{"compound": "CBr3F", "space_group": "Pnma", "system": "at 4.5 GPa", "experiment": "CBr3F (Pnma): a = 8.493, b = 9.644, c = 6.227 Å (1.5 K, powder neutron diffraction, on the paper's own axes)", "method": "r2SCAN+D3(BJ)", "lattice constant a [Å]": 7.631, "lattice constant b [Å]": 9.041, "lattice constant c [Å]": 6.024, "density [g/cm³]": 4.326, "mean distance to the nearest neighbour [Å]": 1.690, "shortest distance from F to its first shell of neighbours [Å]": 1.340}
{"compound": "Re3Se4Te2", "space_group": "P3m1, trigonal", "system": "at 3 gigapascals", "method": "r2SCAN+D3(BJ)", "calculated band gap [eV]": 0.00}
{"compound": "manganese aluminium boride MAB phase", "system": "under biaxial strain of -1.2% in the (100) plane", "method": "optPBE-vdW", "net moment [μB/atom]": 0.10}
{"compound": "PtAgO2", "space_group": "P2/m, monoclinic", "method": "PBEsol", "volume [Å³/atom]": 13.4}
{"compound": "C14H24N2NiO15P4", "space_group": "C2/c, monoclinic", "system": "under biaxial strain of +1% in the (001) plane", "method": "HSE06", "calculated band gap [eV]": 4.05}
{"compound": "Hg2PbBi5", "space_group": "Cm", "system": "+1.6% biaxial strain in the (010) plane", "method": "WC", "density of states within about 0.2 eV of the Fermi level [states/eV per atom]": 0.473}
{"compound": "CoSn8", "space_group": "P-62m, hexagonal", "method": "PBEsol", "remark": "without LO-TO splitting", "top optical phonon [cm-1]": 188}
{"compound": "SnI3F", "space_group": "Pnma", "system": "at 4.5 GPa", "method": "r2SCAN+D3(BJ)", "volume [Å³/atom]": 29.9}
{"compound": "PdPtCu2O4", "space_group": "P2/m", "method": "BEEF-vdW", "density of states within about 0.2 eV of the Fermi level [states/eV per atom]": 0.773}
{"compound": "BiMoN3", "space_group": "Ama2, orthorhombic", "system": "ε_[100] = -2%, uniaxial", "method": "PBEsol", "volume [Å³/atom]": 15.3}
{"compound": "Ir2CuAl4", "space_group": "R-3m, rhombohedral", "system": "under biaxial strain of +0.5% in the (0001) plane", "method": "rMS-RPBEl", "density of states within about 0.2 eV of the Fermi level [states/eV per atom]": 0.249}
{"compound": "Mn2CoCd", "space_group": "F-43m", "method": "PBEsol", "remark": "not the ground state", "calculated band gap [eV]": 0.00}